First-principles data

Compound & Symmetry & Case & Functional & Remark & Result & expt. \\
\hline
C3 Hf1 V1 W1 (112̄0) & P3m1, No. 156 & t_film = 9.4 Å & GGA-PBEsol & - & work function 4.16 eV & - \\
Sc2AsPO8 & I-4m2 & - & SevenNet-l3i5 (machine-learned potential) & - & shear modulus (Hill average) 68.50 GPa; Young's modulus (Hill average) 178.0 GPa; highest zone-centre vibration of the computed cell 1006 cm⁻¹; energy of mixing from ScPO4 and ScAsO4 in the I41/amd structure 3.961 meV/atom; Poisson's ratio (Hill average) 0.299; longitudinal speed of sound in a polycrystal 7.812 km/s & - \\
C1 Ge5 Si6 & Cm, No. 8 & neutral helium in an interstitial position, 36-atom supercell, elemental reference states & DFT-LDA & doubtful: it includes the strain energy of another functional's geometry & formation energy 0.88 eV & - \\
Si2GeSn & R3m & (11-20) surface, 6.2 Å film, hydrogen-capped & PBE+D3(BJ) & - & ionization potential 4.72 eV & - \\
sulvanite-type Cu₃TaSe₄ & - & neutral selenium-site vacancy, 32-atom supercell & GGA-PBE & - & mean outward shift of the defect site's first shell of neighbours -0.190 Å; largest shift of a host atom 0.303 Å & - \\
Bi1 La1 O1 Te2 (1 1 0) & P4/nmm, No. 129 & t_film = 8.5 Å & r²SCAN & - & calculated smallest direct gap 0.604 eV & - \\
As2 Ga3 P1 (101̄0) & P6₃mc, No. 186 & t_film = 10.2 Å & GGA-PBEsol & - & calculated smallest direct gap 0.947 eV & - \\
C2 Ge2 Si3 Sn1 & P3m1, No. 156 & neutral germanium-on-tin antisite, 32-atom supercell, elemental reference states & PET-OMAD-S (machine-learned potential) & - & formation energy -0.20 eV & - \\
ScCoTe & F-43m & (110) surface, 4.3 Å film & GGA-PBE & - & calculated band gap 0.22 eV & - \\
Ni & - & (111) slab, ≈10-Å-thick layer & GGA-PBE & - & density of states within about 0.2 eV of the Fermi level 1.759 states/eV per atom; spin polarisation near the Fermi level -80.50 %; largest spin moment on one atom 0.720 μB & - \\
Cu3 In2 O6 Sc1 (0 1 0) & C2/m, No. 12 & t_film = 14.8 Å & DFT-LDA & - & electron affinity 4.13 eV & - \\
Ge3 Hf1 N8 Si2 & C2, No. 5 & - & DFT-LDA & - & mean electron effective mass 0.40 electron masses & - \\
NaAg2CuI4 & P-42m & - & GGA-PBE & doubtful: the cell and its end members may not have kept one structure & energy of mixing from Na3CuI4 and Ag3CuI4 in the P-43m structure 3.465 meV/atom & - \\
Cr1 Mo1 Si4 & C2/m, No. 12 & - & r2SCAN+rVV10 & - & volume 12.5 Å³ per atom & - \\
Ag1 Pd3 & Pm3̄m, No. 221 & - & GGA-PBE & - & density of states within about 0.4 eV of the Fermi level 0.990 states/eV per atom; shear modulus (Hill average) 44.66 GPa; Young's modulus (Hill average) 121.6 GPa; highest zone-centre vibration of the computed cell 200.4 cm⁻¹; Poisson's ratio (Hill average) 0.361; longitudinal speed of sound in a polycrystal 4.281 km/s & - \\
C1 N3 Zr4 & P4/mmm, No. 123 & neutral zirconium-site vacancy (site 3 of 3), +2.4% biaxial (001) strain, 32-atom supercell, elemental reference states & GGA-PBE & doubtful: it includes the strain energy of another functional's geometry & formation energy 4.75 eV & - \\
VCr & Pm-3m & Pt substituting for Cr, 1 in 16 & PW91 & - & density of states within about 0.4 eV of the Fermi level 0.785 states/eV per atom & - \\
alpha-NiS & P63/mmc & (10-10) surface, 11.8 Å film & GGA-PBEsol & - & mean distance to the nearest neighbour 2.303 Å; distance between the film's outermost nuclei 10.66 Å; shortest distance between two atoms 2.286 Å & - \\
B3 AlP & - & - & HSE & - & calculated band gap 2.31 eV & band gap 2.45 eV (zincblende, 298 K, indirect) \\
cubic SrTiO₃ & Pm3̄m, No. 221 & bismuth on the strontium site, 1 of 8 replaced & PET-MAD-S 1.6 (machine-learned potential) & - & substitution energy 6.03 eV & - \\
HfTiS2Se2 & Pm & Bi substituting for Se (next to 1 Hf and 2 Ti), 1 in 8 & GGA-PBEsol & doubtful: it includes the strain energy of another functional's geometry & substitution energy 2.00 eV & - \\
Si & - & - & r²SCAN & - & bulk modulus 97 GPa & bulk modulus 99 GPa (experimental reference value) \\
alpha′-Ga₂S₃ (0 1 0) & Cc, No. 9 & t_film = 6.4 Å & HSE06@PBE & - & ionization potential 6.76 eV & - \\
B1 La1 N1 Ni1 & P4/nmm, No. 129 & fluorine on the nitrogen site, 25% F doping & GGA-PBE & - & lattice constant a 3.706 Å; lattice constant c 7.825 Å; mean distance from the doped site to its nearest neighbour 2.411 Å; change in volume per atom 2.520 % & - \\
C1 Ge1 Si1 Sn1 & Pmn2₁, No. 31 & - & r2SCANh & - & calculated widest gap near the Fermi level 0.787 eV; calculated gap between filled and empty levels 0.787 eV & - \\
B1 Ga1 P2 (112̄0) & R3m, No. 160 & t_film = 5.2 Å & optB88-vdW & doubtful: it includes the strain energy of another functional's geometry & surface energy 1.06 J/m² & - \\
Pt3 S3 Se2 Te1 & Cm, No. 8 & neutral sulfur-on-platinum antisite (next to 3 S, 1 Se and 2 Te), 27-atom supercell & PBE+D3(BJ) & - & mean outward shift of the defect site's first shell of neighbours 0.081 Å; largest shift of a host atom 0.160 Å & - \\
Cu3 Ni2 & C2/m, No. 12 & - & r²SCAN & - & volume 11.0 Å³ per atom & - \\
Bi1 Br1 O4 Sc2 & - & (101) slab, ≈7-Å-thick layer, indices in the ordered crystal's lattice basis & GGA-PBEsol & - & ionization potential 5.44 eV & - \\
cubic BaSnO3 & Pm-3m & - & rigid-ion Morse (force field) & - & volume 14.0 Å³ per atom & volume 13.87 Å³/atom (diffraction) \\
SnGeS2 & Pmc21 & sheet, 2 layers & HSE06@PBE & doubtful & ionization potential 4.56 eV & - \\
C1 Zr1 & - & (001) slab, ~12 Å thick, outermost Zr replaced by Ti & GGA-PBEsol & - & density of states within about 0.2 eV of the Fermi level 0.191 states/eV per atom & - \\